Task: estimate the r2SCAN+rVV10 result for BaCuPuTe4 (P21/m, no. 11).
Answer: average Bader charge of Ba 1.39 e, average Bader charge of Cu 0.15 e, average Bader charge of Pu 1.59 e and average Bader charge of Te -0.78 e

Q: What does r2SCAN give for AuLaPt2Si (P4/nmm, no. 129)?
A: The modulus of elasticity in shear is 25.4 GPa, the Young's modulus E is 71.8 GPa, the lateral contraction ratio ν is 0.41, the theoretical density is 12.9 g/cm^3, the bulk modulus is 137 GPa and the universal anisotropy index A^U is 6.1.

Task: estimate the r2SCAN result for Ag6BaZn6 (Immm, no. 71).
Answer: calculated VBM–CBM gap 0.0 eV

Q: What does r2SCAN+U+rVV10 shifted to the HSE06 gap give for Br6CsSrV (P312, no. 149)?
A: The long-wavelength index of refraction is 1.72, the clamped-ion dielectric permittivity ε(∞) is 2.95, the 589 nm refractive index is 1.76, the optical anisotropy Δn in the long-wavelength limit is 0.015, the birefringence at 589 nm is 0.018 and the Abbe number Vd is 19.

Task: estimate the r2SCAN result for AsMnV (Pnma, no. 62).
Answer: V 3d partial density of states at the Fermi level per eV per V atom 0.59, Mn 3d partial density of states at the Fermi level per eV per Mn atom 0.32, As 4s partial density of states at the Fermi level per eV per As atom 0.007 and As 4p partial density of states at the Fermi level per eV per As atom 0.044

Q: What does r2SCAN give for Ga5Ni2Ti4 (P2/m, no. 10)?
A: The smallest nickel–nickel separation d_min is 2.46 Å, the closest Ni–Ga contact distance is 2.49 Å, the closest Ti–Ni contact distance is 2.52 Å and the smallest gallium–gallium separation d_min is 2.60 Å.

Q: What does r2SCAN give for AlLa3Zn2 (P-3m1, no. 164)?
A: The modulus of elasticity in shear is 26.5 GPa, the Young's modulus E is 67.2 GPa, the lateral contraction ratio ν is 0.27, the theoretical density is 5.90 g/cm^3, the bulk modulus is 48.3 GPa and the universal anisotropy index A^U is 1.0.

Task: estimate the r2SCAN result for Ga2Li2NiPdTi2 (P-4m2, no. 115).
Answer: Ni quadrupolar coupling constant CQ (absolute value) 0.553 MHz, Ni NQR frequency ν_NQR (highest line) 0.276 MHz, gallium electric field gradient (Vzz) -0.51 ×10²¹ V/m², asymmetry parameter of the electric field gradient at Ga 0.05, Ga quadrupolar coupling constant CQ (absolute value) 2.10 MHz and Ga NQR frequency ν_NQR (highest line) 1.05 MHz

Task: estimate the r2SCAN result for La2CuZn7 (P-4m2).
Answer: theoretical density 6.97 g/cm^3

Task: estimate the r2SCAN+U result for Cl12K5U2 (C2/m, no. 12).
Answer: mean Bader basin volume V_Bader of K 21.7 Å3, mean Bader basin volume V_Bader of U 19.4 Å3 and mean Bader basin volume V_Bader of Cl 32.0 Å3

Q: What does r2SCAN give for AlRhSc2 (Fm-3m, no. 225)?
A: The interband contribution to ε2 at 0.5 eV is 44, the interband contribution to ε2 at 0.75 eV is 60, the interband contribution to ε2 at 1 eV is 33, the interband contribution to ε2 at 1.25 eV is 15, the interband contribution to ε2 at 1.5 eV is 9.3 and the interband contribution to ε2 at 2 eV is 6.3.

Task: estimate the r2SCAN result for BaNd2Sc2O7 (P42/mnm).
Answer: 5p-projected electron count per Ba site in the occupied bands 5.9, Ba 5p-band center vs. VBM (occupied states) -10.64 eV, 5d-projected electron count per Nd site in the occupied bands 1.2, Nd 5d-band center vs. VBM (occupied states) -2.03 eV, 3d-projected electron count per Sc site in the occupied bands 1.2 and Sc 3d-band center vs. VBM (occupied states) -2.14 eV

Q: What does r2SCAN give for MgMnSe2 (P4/mmm)?
A: The energy above the convex hull is 26 meV atom⁻¹, the cohesive energy of the solid is 3.68 eV/atom and the theoretical density is 4.87 g/cm^3.

Task: estimate the r2SCAN shifted to the HSE06 gap result for As2CaSnZn (Cmc21, no. 36).
Answer: refractive index n along [100] at λ = 589 nm 4.58, real part of the refractive index for E ∥ b at 589 nm 4.30 and refractive index n in the crystallographic c direction at λ = 589 nm 5.12

Task: estimate the r2SCAN result for C15 Co2Nb.
Answer: elastic stiffness constant C11 284 GPa, elastic stiffness constant C12 174 GPa and elastic stiffness constant C44 120 GPa

Q: What does r2SCAN give for InMgPt2Sr (I-4m2, no. 119)?
A: The interband contribution to ε2 at 3 eV is 9.8 and the interband contribution to ε2 at 5 eV is 3.9.

Task: estimate the r2SCAN result for CoMoNi2 (I-4m2, no. 119).
Answer: reflectance at a wavelength of 450 nm 69 %, reflectance at a wavelength of 550 nm 64 %, reflectance at a wavelength of 633 nm 62 % and reflectance at a wavelength of 650 nm 62 %

Q: What does r2SCAN give for Ge2O8ScTa (I-4m2, no. 119)?
A: The E_f is -2.6 eV/atom.

Q: What does r2SCAN give for CuHf2Zn16 (R3m, no. 160) (remark: metallic, and in good metals electrons carry most of the heat)?
A: The ratio of bulk to shear moduli (K/G) is 1.70, the vl is 4.81 km s⁻¹, the transverse elastic wave velocity vt is 2.76 km s⁻¹, the average sound speed v_avg is 3.07 km s⁻¹, the TD is 375 K and the κph,min is 0.97 W/(m·K).

Q: What does r2SCAN+rVV10 give for Sb3Sn8 (R-3m, no. 166)?
A: The E_f is 0.0 eV/atom.

Measurements on K2SnBr6 (P21/c) find a formation enthalpy of -1214 kJ/mol (at 298 K, by solution calorimetry).
Task: estimate the r2SCAN+rVV10 result for monoclinic potassium hexabromostannate.
Answer: E_f -1.4 eV/atom

Task: estimate the r2SCAN+rVV10 result for BiPtTe (P3m1, no. 156).
Answer: reflectance trough wavelength 660 nm and R_min at the reflectivity dip 56 %

Q: What does r2SCAN give for Cu2MgZr (Fm-3m, no. 225)?
A: The volume per atom is 16 Å³/atom.

Q: What does r2SCAN give for Au4Pd3Zn4 (Immm, no. 71)?
A: The reflectance at a wavelength of 450 nm is 48 %, the reflectance at a wavelength of 550 nm is 68 %, the reflectance at a wavelength of 633 nm is 76 % and the reflectance at a wavelength of 650 nm is 77 %.